Computed values

Crystal; Symmetry; System; Functional; Result; experiment
hcp nickel; P6₃/mmc; -2% biaxial strain in the (10-10) plane; DFT-LDA; "average DOS within approximately ±0.2 eV of the Fermi level 1.925 states/eV per atom; mean carrier speed at the Fermi energy 1.979 10⁵ m/s; spin polarization near the Fermi level -82.00 %; largest atomic spin magnetic moment 0.608 μB; energy difference ΔE with respect to the unstrained lattice 11.53 meV atom⁻¹; ⟨σ∥⟩ (tension positive) -8.943 GPa"; unstrained Ni (Fm-3m): ordered moment 0.62 μB (for Ni, neutron scattering)
Y₂Sc₂BiS₃; Cmmm; -; HSE; average DOS within approximately ±0.2 eV of the Fermi level 0.364 states/eV per atom; -